Calculated properties

Q: What does r2SCAN give for Cs2NaYbI6 (#225) (remark: 4f levels left out)?
A: The computed smallest direct gap is 3.828 eV.

Q: What does r2SCAN give for BaLaAlO4 (#107)?
A: The volume is 13.6 Å³ per atom.

Task: estimate the PBEsol result for Sc5AgS8 (F-43m) (remark: doubtful).
Answer: static dielectric constant 15.5

Q: What does r2SCAN give for AgAuGa2S8 (#2)?
A: The density of states within about 0.4 eV of the Fermi level is 0.350 states/eV per atom.

Task: estimate the HSE06 result for In2Ge2O7 (#227) (-1.2% uniaxial strain along [110]).
Answer: computed smallest direct gap 3.226 eV, energy relative to the unstrained cell 1.154 meV/atom and uniaxial stress, positive in tension -2.836 GPa
Experimentally, unstrained In2Ge2O7 (C2/m) has a band gap of 4.43 eV.

Q: What does PBEsol give for Fe6PtPd (#225) (+1.5% uniaxial strain along [001])?
A: The density of states within about 0.2 eV of the Fermi level is 1.096 states/eV per atom, the spin polarisation near the Fermi level is -58.61 %, the largest spin moment on one atom is 2.633 μB, the magnetocrystalline anisotropy (positive for an easy axis) is -0.027 meV/atom, the magnetocrystalline anisotropy per volume (positive for an easy axis) is -0.348 MJ/m³ and the orbital moment of the most magnetic element is 0.072 μB.

Task: estimate the MACE-MPA-0 (machine-learned potential) result for bcc Sn (#229) (at 3 GPa).
Answer: volume 25.9 Å³ per atom
When Sn (I41/amd) at ambient pressure is measured, the volume is 27.05 Å³/atom (diffraction).

Task: estimate the HSE06+D3 result for rhombohedral Bi2Se3 (R-3m) (+3% uniaxial strain along [1-100], other dimensions held).
Answer: mean distance to the nearest neighbour 2.893 Å, shortest distance from Bi to its first shell of neighbours 2.845 Å and longest distance from Bi to its first shell of neighbours 3.092 Å

Q: What does vdW-DF-C09 give for Ga2Te3 (#44)?
A: The bulk modulus is 39 GPa.

Q: What does LAK give for δ-AuSn (P63/mmc) (+1.5% uniaxial strain along [0001])?
A: The density of states within about 0.2 eV of the Fermi level is 0.341 states/eV per atom, the mean Fermi velocity is 11.80 10⁵ m/s and the uniaxial stress, positive in tension is 0.967 GPa.

Q: What does r2SCAN give for Pb7Se3Te4 (#166) (-1.6% uniaxial strain along [0001])?
A: The hole mass (harmonic mean over directions) is 0.130 m_e, the energy relative to the unstrained cell is 1.163 meV/atom and the uniaxial stress, positive in tension is -0.688 GPa.

Q: What does r2SCAN give for double perovskite Ca2CoWO6 (spins alternating (001) planes)?
A: The volume is 11.6 Å³ per atom.
As measured, Ca2CoWO6 (P21/c) has a volume of 11.67 Å³/atom (diffraction).